With G0W0 from r2SCAN, we obtain for orthorhombic lanthanum orthoferrite [Pnma] (r2SCAN+U relaxed structure) a calculated band gap of 2.8 eV.

Calculations on cubic GaMo₄S₈ with MS2 yield a spin moment of Mo of 0.18 μB.

In experiments on SnS2 (P-3m1), the highest zone-centre phonon is 339 cm⁻¹ (single crystal, room-temperature far-infrared reflectivity). Calculations on 2H-tin(IV) sulfide [P3̄m1] with DFT-LDA (remark: without LO-TO splitting) yield a top optical phonon of 336 cm-1.

Calculations on EuGeKS₄ [P2₁] with DFT (PBEsol) (remark: the same as without the splitting, since it is a metal in PBEsol) yield a highest phonon at Γ with LO-TO splitting of 401 cm⁻¹.

Calculations on tetragonal magnesium difluoride with HSE06+D3 yield a highest phonon at Γ with LO-TO splitting of 631 cm⁻¹.

With SCAN, we obtain for BeAl₆O₁₀ (beryllium hexaaluminate) [P2₁/c] a volume of 9 Å³/atom.

Calculations on Cr₅Ge₃ [I4/mcm] with revPBE+D3 (remark: in its own antiferromagnetic order) yield a net moment of 0.0 μB/atom.

Experiment gives PbO2 (P42/mnm) a volume of 13.88 Å³/atom (diffraction). Calculations on rutile lead(IV) oxide with vdW-DF3-opt2 yield a volume of 14 Å³/atom.

With r2SCAN+D4, we obtain for BiCu3O2(SeO3)2Cl [Pmmn] a spin moment of Cu of 0.68 μB.

As measured, Cu2SnS3 (Cc) has a formation enthalpy of -0.456 eV per atom (from its formation enthalpy from sulphides). With HSE06, corrected for spin-orbit coupling, we obtain for monoclinic dicopper tin trisulfide an energy of formation of -0.4 eV/atom.

Experiment gives Co3O4 (Fd-3m) an ordered moment of 3.26 μB (spinel, powder, for Co, 4.2 K, neutron diffraction). Calculations on Co₃O₄ (tricobalt tetraoxide) [Fd3̄m] with vdW-DF-cx yield a spin moment of Co of 2.07 μB.

In the lab, CsNO3 (P31) shows a = 10.902, c = 7.74 Å (diffraction). Calculations on caesium nitrate-II with r2SCAN0 yield a lattice constant a of 10.848 Å and a lattice constant c of 7.682 Å.